Q: What does PET-OMat-S (machine-learned potential) give for Al2Sn2Se3S [Fmm2, no. 42] (-3% [010] uniaxial strain) (remark: without LO-TO splitting)?
A: The maximum zone-center phonon frequency (no LO-TO splitting) is 426 1/cm.

Q: What does r2SCANh give for ferroelectric LiTaO3 [R3c] (at 10 GPa)?
A: The calculated band-gap energy is 5.42 eV.
Measurements on LiTaO3 (R3c) at ambient pressure find a band gap of 4.8 eV.

Q: What does DFT-PBEsol give for BaPb2SnTe4 [P4/mmm]?
A: The formation energy per atom is -0.66 eV per atom.

Q: What does DFT-HSE06 give for LiSrSb [P4/nmm]?
A: The volume per atom is 27.7 Å3/atom.
When LiSrSb (Pnma) is measured, the volume is 27.29 Å³/atom (diffraction).

Q: What does DFT-r2SCAN give for WMoN [P4/nmm, no. 129]?
A: The crystal density is 13.62 g/cc, the avg. NN distance r_NN is 2.147 Å, the lattice parameter along the a axis is 3.031 Å, the c-axis lattice parameter is 7.798 Å and the mean bond length between the W site and its 5 nearest neighbours is 2.184 Å.

Task: estimate the DFT-PBEsol result for PtAl [P3m1, no. 156].
Answer: volume per atom 15.0 Å3/atom

Q: What does DFT-r2SCAN give for tellurium(VI) oxide [R-3c, no. 167] (+3% axial strain along [0001] at fixed cross-section)?
A: The strain energy E_s is 8.958 meV atom⁻¹ and the uniaxial stress (tension positive) is 8.756 GPa.

Task: estimate the DFT (LDA) result for MgGePAs [I212121].
Answer: directionally averaged hole effective mass (harmonic mean) 0.209 m_e